Simulation summary

Compound & Space group & System & experiment & Method & Remark & Mean atomic volume [Å^3/atom] \\
\hline
TaNiGa & F-43m & -2% biaxial strain in the (001) plane & - & optB88-vdW & - & 15.4 \\
hexagonal ScZrN & P$\bar{6}$m2 & ε$_{biax}$ = +0.75% in the (11$\bar{2}$0) plane & - & GGA-PBEsol & - & 15.6 \\
orthorhombic Sr$_6$PtAg & Amm2 & - & - & r²SCAN & - & 40.6 \\
Au2AgPdIn2 & P-4m2 & - & - & r²SCAN & - & 21.3 \\
hexagonal tungsten dinitride & P$\bar{6}$m2 & ε$_{biax}$ = -2.4% in the (10$\bar{1}$0) plane & unstrained WN2 (R-3m): volume 13.18 Å³/atom (diffraction) & WC & - & 9.2 \\
InFeVBr6 & P312 & - & - & GGA-PBEsol & not the ground state & 28.6 \\
tetragonal MgLaCuGa$_2$ & I$\bar{4}$m2 & - & - & AM05 & - & 19.9 \\
trigonal La$_4$Lu$_2$O$_9$ & P3m1 & - & - & r²SCAN & - & 15.2 \\
tetragonal ScZrRu$_2$ & P4/mmm & - & - & r2SCAN+rVV10 & - & 16.7 \\
cubic beryllium telluride & F$\bar{4}$3m & - & - & r2SCAN+D3(BJ)-ATM & - & 22.3 \\
orthorhombic TaRu$_5$ & Cmmm & - & - & HSE12s & - & 13.9 \\
tetragonal CaSn$_2$S$_3$ & I4/mmm & - & - & HSE & - & 24.3 \\
orthorhombic YSc$_2$In$_2$N$_5$ & Imm2 & - & - & PET-OMat-S (machine-learned potential) & - & 12.8 \\
B2PSb & R3m & +2% uniaxial strain along [11-20] & - & GGA-PBEsol & - & 14.8 \\
tetragonal Ga$_2$ZnGeN$_4$ & I$\bar{4}$ & - & - & PET-OMAD-S (machine-learned potential) & - & 11.3 \\
cubic TiRuCoGa & F$\bar{4}$3m & - & - & GGA-PBEsol & - & 12.8 \\
rhombohedral AgCl$_3$ & R$\bar{3}$m & - & - & GGA-PBEsol & - & 25.4 \\
Zn3CdSSe3 & R3m & - & - & SevenNet-l3i5 (machine-learned potential) & - & 21.8 \\
orthorhombic TaW$_3$Ru$_2$ & Cmm2 & - & - & r2SCAN+SOC & - & 15.5 \\
TaAs & I41md & at 8 GPa & - & GGA-PBEsol & - & 16.4 \\
hexagonal WSn & P6/mmm & - & - & GGA-PBEsol & - & 21.0 \\
orthorhombic Ga$_5$AlN$_6$ & Cmmm & ε$_{biax}$ = -2% in the (001) plane & - & GFN1-xTB (tight binding) & - & 10.6 \\
cubic W$_3$Ir & Pm$\bar{3}$n & - & - & HSE & - & 15.4 \\
hexagonal KBaSb & P6$_3$/mmc & - & - & PET-OMAD-S (machine-learned potential) & - & 37.5 \\